First-principles data

| Crystal | Symmetry | Case | Functional | Remark | Result | experiment |
|---|---|---|---|---|---|---|
| CoFe₃ | P4/mmm | - | PBEsol | without LO-TO splitting | ω_max(Γ) 287 cm⁻¹ | - |
| L10 iron palladium | - | no spin | PBEsol | - | volume 12.4 A^3/atom | - |
| ZrHfN₂ | P4/mmm | on the lattice of ZrTiN2 | PBEsol | - | elastic constant C13 138.2 GPa; elastic constant C33 897.5 GPa; elastic constant C44 131.8 GPa; Poisson's ratio (Voigt–Reuss–Hill average) 0.275; polycrystalline longitudinal elastic wave velocity vl 7.549 km/s; polycrystalline transverse sound velocity 4.204 km/s | - |
| PbGe | F-43m | - | PET-MAD-S 1.6 (machine-learned potential) | - | energy difference ΔE with respect to the I4̄m2 phase -108.5 meV per atom | - |
| cubic PbTiO3 | Pm-3m | - | r²SCAN | - | volume 12.2 A^3/atom | PbTiO3 (P4mm): volume 12.68 Å³/atom (298 K, diffraction) |
| ThCr2Si2-type BaPd₂As₂ | - | - | PET-MAD-S 1.6 (machine-learned potential) | - | volume 21.3 A^3/atom | - |
| RbMnAsO₄ | Pnma | - | PBE+U | - | lattice parameter along the a axis 9.337 Å; b 5.852 Å; lattice parameter c 10.38 Å | - |
| MnFe3Ni4 | P2/m | -0.75% biaxial strain in the (001) plane | PBEsol | - | lattice parameter along the a axis 4.285 Å; b 2.443 Å; lattice parameter c 8.223 Å; volumetric mass density 8.930 g/cm3; avg. NN distance rNN 2.443 Å; shortest Mn–neighbor distance in the first coordination shell 2.443 Å | - |